First-principles data

BEEF-vdW run on VTiZr2S8 in P-3m1, no. 164 finished: V/N = 22.5 Å^3/atom
vdW-DF2 run on CaMg2Ru in Cmcm finished: V/N = 23.1 Å^3/atom
PBEsol run on In2SrBa2As4 in C2/m, no. 12 finished: V/N = 29.2 Å^3/atom
PBEsol run on caesium hexafluorotantalate in R-3, no. 148 finished: V/N = 25.9 Å^3/atom
HSE06 run on zinc telluride in P6_3/mmc, no. 194, at 4 GPa finished: V/N = 26.9 Å^3/atom [lab value: ZnTe (F-43m) at ambient pressure: volume 28.08 Å³/atom (diffraction)]
PET-OMAD-S (machine-learned potential) run on Ga4CdP4S in R3m, no. 160, -0.75% biaxial strain in the (10-10) plane finished: V/N = 20.7 Å^3/atom
r2SCAN run on Sr2FeTaO6 in P4/mmm, +2% biaxial strain in the (001) plane finished: V/N = 13.0 Å^3/atom [lab value: unstrained Sr2FeTaO6 (P21/c): volume 12.57 Å³/atom (diffraction)]
HSE06 run on Hf3Si in I-4, no. 82 finished: V/N = 20.1 Å^3/atom